{"formula": "trigonal NbSnS₂Se₂", "sg": "P3m1", "case": "N at the S position (N_S) (next to 3 Nb), 1-in-8 replacement", "xc": "PBE+D3(BJ)", "lattice parameter a [Å]": 3.572, "c [Å]": 11.78, "average bond length at the dopant site (3 nearest neighbors) [Å]": 2.025, "per-atom volume change ΔV/V0 [%]": -0.023}
{"formula": "CdZnTe2", "sg": "P-4m2", "case": "In substituting for Zn, under -2% of biaxial strain in the (001) plane, 25% In", "xc": "PBE", "lattice parameter a [Å]": 4.419, "c [Å]": 6.829, "average bond length at the dopant site (4 nearest neighbors) [Å]": 2.886, "per-atom volume change ΔV/V0 [%]": 3.588}
{"formula": "cubic Ga₃Te₄", "sg": "Fd3̄m", "xc": "r2SCAN", "lattice parameter a [Å]": 11.73}
{"formula": "tetragonal TaNS", "sg": "P4/nmm", "xc": "PBEsol", "lattice parameter a [Å]": 3.533, "c [Å]": 6.042, "theoretical density [g cm⁻³]": 9.998, "mean distance to the closest neighbouring atom [Å]": 2.263, "mean separation ⟨d⟩ between sulfur and its 13 closest neighbors [Å]": 2.831}
{"formula": "triclinic Ca₂Mg₄AsN₃", "sg": "P1", "case": "Na at the Ca position (Na_Ca) (5-fold site), 1-in-6 replacement", "xc": "r2SCAN", "lattice parameter a [Å]": 3.547, "b-axis lattice constant [Å]": 6.739, "c [Å]": 7.500, "average bond length at the dopant site (5 nearest neighbors) [Å]": 2.688, "per-atom volume change ΔV/V0 [%]": -0.689}
{"formula": "monoclinic In₃Al₃As₅Sb", "sg": "Cm", "xc": "PBE", "lattice parameter a [Å]": 14.08, "b-axis lattice constant [Å]": 4.273, "c [Å]": 12.09, "β (conventional cell) [deg]": 115.2}
{"formula": "orthorhombic TiNiSi₂", "sg": "Pmmn", "xc": "PBEsol", "lattice parameter a [Å]": 3.842, "b-axis lattice constant [Å]": 5.597, "c [Å]": 4.843, "theoretical density [g cm⁻³]": 5.190, "mean distance to the closest neighbouring atom [Å]": 2.370, "minimum distance between any two atoms [Å]": 2.294}
{"formula": "Rb2PtI6", "sg": "Fm-3m", "measured": "a = 11.217 Å (diffraction)", "xc": "PBE", "lattice parameter a [Å]": 11.54}